DFT results

Task: estimate the revPBE result for In₂B₂N₃P (Cm) (remark: doubtful: the gap is so narrow that the bands may be crossed or inverted).
Answer: calculated direct gap Eg,dir 0.081 eV

Q: What does DFT-PBE give for Al₂Ga (Immm)?
A: The a is 2.925 Å, the length of lattice vector b is 4.101 Å, the length of lattice vector c is 8.543 Å, the ρ_calc is 4.009 g/cc and the mean NN distance is 2.835 Å.

Task: estimate the SevenNet-0 (machine-learned potential) result for PdCo₂Cu (P4mm) (remark: without LO-TO splitting).
Answer: maximum zone-center phonon frequency (no LO-TO splitting) 241 1/cm

Q: What does revPBE give for half-Heusler TiCoSb (F-43m) (-3% biaxial strain in the (111) plane)?
A: The volume is 16.8 Å^3/atom.

In experiments on unstrained Na5H7Se4O18 (P-1), the volume is 11.94 Å³/atom (diffraction).
Task: estimate the PET-OMat-S+D3(BJ) (machine-learned potential) result for Na₅H₇Se₄O₁₈ (P1̄) ((010) biaxial strain, ε = -1.2%).
Answer: volume 11.7 Å^3/atom

In experiments on unstrained HfO2 (P21/c), the volume is 11.53 Å³/atom (diffraction).
Task: estimate the DFT (LDA) result for tetragonal HfO₂ (uniaxial strain ε = +1.6% along [100]).
Answer: volume 10.6 Å^3/atom

Q: What does DFT-PBE give for Cd₂AgRh (Fm3̄m)?
A: The lowest zone-center optical phonon frequency (negative if imaginary) is 102.4 1/cm.

Q: What does PBE+U give for FeSrB₃O₇ (Cmme)?
A: The a is 8.182 Å, the length of lattice vector b is 12.02 Å and the length of lattice vector c is 4.634 Å.

Q: What does DFT-PBE give for CoCaOS (Pmmm)?
A: The formation enthalpy is -1.21 eV atom⁻¹.

Task: estimate the MACE-MPA-0 (machine-learned potential) result for NdLaCo10 (Pmmm).
Answer: volume 14.4 Å^3/atom

When TaYO4 (M' monoclinic, P2/c) is measured, the density is 7.55 g/cm³ (lightly doped phosphor). When TaYO4 (P2/c) is measured, a = 5.11, c = 5.292 Å (XRD, on the paper's own axes).
Task: estimate the DFT-PBE result for M'-TaYO₄ ((010) biaxial strain, ε = +1%).
Answer: a 5.196 Å, length of lattice vector b 5.477 Å, length of lattice vector c 5.386 Å, ρ_calc 7.279 g/cc, mean NN distance 1.995 Å and shortest Y–X distance (X in the first shell) 2.316 Å

Task: estimate the DFT-PBE result for a sheet of ZrTe₂ (both in-plane lattice constants changed by +1.5%).
Answer: lowest zone-center optical phonon frequency (negative if imaginary) 96.10 1/cm

Q: What does DFT-PBE give for ordered Hf₀.₅Zr₀.₅NbO₄ (P2/m) (uniaxial strain ε = -1.6% along [001])?
A: The E_strained − E_unstrained is 1.274 meV/atom and the uniaxial stress (+ tensile, − compressive) is -2.356 GPa.

Q: What does DFT-PBE give for CoFe₃B₄ (Pm) ((001) biaxial strain, ε = -0.75%)?
A: The mean density of states in a window of roughly ±0.2 eV centred on EF is 0.673 states/eV per atom, the spin polarization near EF is -70.28 %, the highest spin magnetic moment among all atomic sites is 1.315 μ_B, the E_strained − E_unstrained is 1.195 meV/atom and the average in-plane stress (tensile positive) is -3.365 GPa.

Task: estimate the DFT-PBE result for SnGe₂N₄ (Imma) ((001) biaxial strain, ε = +0.75%).
Answer: first-shell Sn bond distance (max.) 2.157 Å and lattice strain perpendicular to the (001) planes -0.612 %

Measurements on ZrSi (Cmcm) find a volume of 17.49 Å³/atom (diffraction).
Q: What does MACE-MPA-0 (machine-learned potential) give for ZrSi (Pm3̄m)?
A: The volume is 18.5 Å^3/atom.

Task: estimate the BLYP result for HfZrO4 (Pmmn) (+1% uniaxial strain along [010]).
Answer: volume 11.9 Å^3/atom

Q: What does DFT-PBEsol give for V₃B₂ (P4/mbm) (shear strain of +1.5% between the [001] and [100] directions)?
A: The mean density of states in a window of roughly ±0.2 eV centred on EF is 0.365 states/eV per atom, the E_strained − E_unstrained is 1.509 meV/atom and the shear stress is 3.352 GPa.

Q: What does DFT-PBEsol give for ZnGaInO₄ (R3m)?
A: The volume is 11.7 Å^3/atom.

Q: What does r2SCANh give for Si2GeSn (P3m1) (+2% biaxial strain in the (0001) plane, other dimensions held)?
A: The calculated band gap Eg is 0.00 eV.

Experimentally, HfB2 (P6/mmm) has a volume of 9.90 Å³/atom (diffraction).
Q: What does MS2 give for hexagonal HfB₂?
A: The volume is 9.8 Å^3/atom.

Q: What does DFT-PBE give for MoWTiTa (Pmmn) (uniaxial strain ε = -1.5% along [100])?
A: The mean density of states in a window of roughly ±0.2 eV centred on EF is 0.998 states/eV per atom.

Task: estimate the DFT-PBE result for Ga₆PdNa (P4/mmm).
Answer: formation enthalpy -0.25 eV atom⁻¹

Task: estimate the DFT-PBEsol result for ZrNb3C4 (R-3m) (+2% biaxial strain in the (0001) plane).
Answer: mean density of states in a window of roughly ±0.2 eV centred on EF 0.339 states/eV per atom, E_strained − E_unstrained 15.36 meV/atom and average in-plane stress (tensile positive) 10.82 GPa

Task: estimate the PET-MAD-S 1.6 (machine-learned potential) result for NaAgO (F-43m) (+1% biaxial strain in the (001) plane).
Answer: lowest zone-center optical phonon frequency (negative if imaginary) 114.1 1/cm

Task: estimate the DFT-PBEsol result for ilmenite-type SnZnO₃ ((0001) biaxial strain, ε = +2%).
Answer: lowest zone-center optical phonon frequency (negative if imaginary) 106.1 1/cm

Task: estimate the GFN1-xTB (tight binding) result for Pb₆SSe₂Te₃ (C2) ((100) biaxial strain, ε = +1.6%).
Answer: E_strained − E_unstrained 3.593 meV/atom and average in-plane stress (tensile positive) 1.104 GPa

Task: estimate the PET-OMat-S (machine-learned potential) result for SnPd₂ (P6₃/mmc) (pressurized to 10 GPa).
Answer: volume 16.2 Å^3/atom

Q: What does DFT-r2SCAN give for Zr₃Ge₃N₈ (R3̄m)?
A: The volume is 11.9 Å^3/atom.

Task: estimate the DFT-PBEsol result for SnCdO₃ (R32) ((0001) biaxial strain, ε = +3%).
Answer: effective mass of electrons 0.13 m_0

Experimentally, unstrained InP (F-43m) has a Poisson's ratio of 0.36, a longitudinal speed of sound of 5.13 km/s, a transverse speed of sound of 3.1 km/s and a Debye temperature of 422 K (300 K, calorimetric).
Q: What does DFT-PBE give for InP (P6₃mc) (in the InAs lattice) (remark: doubtful)?
A: The elastic stiffness c44 is 23.23 GPa, the polycrystalline Poisson's ratio ν (Hill average) is 0.176, the aggregate compressional wave velocity VP is 4.095 km/s, the polycrystalline transverse sound velocity is 2.567 km/s and the Debye temperature from elastic constants is 271.9 K.

Experiment gives unstrained Ge (Fd-3m) a volume of 22.63 Å³/atom (diffraction).
Task: estimate the GFN1-xTB (tight binding) result for hexagonal-diamond Ge ((0001) biaxial strain, ε = -0.75%).
Answer: volume 24.1 Å^3/atom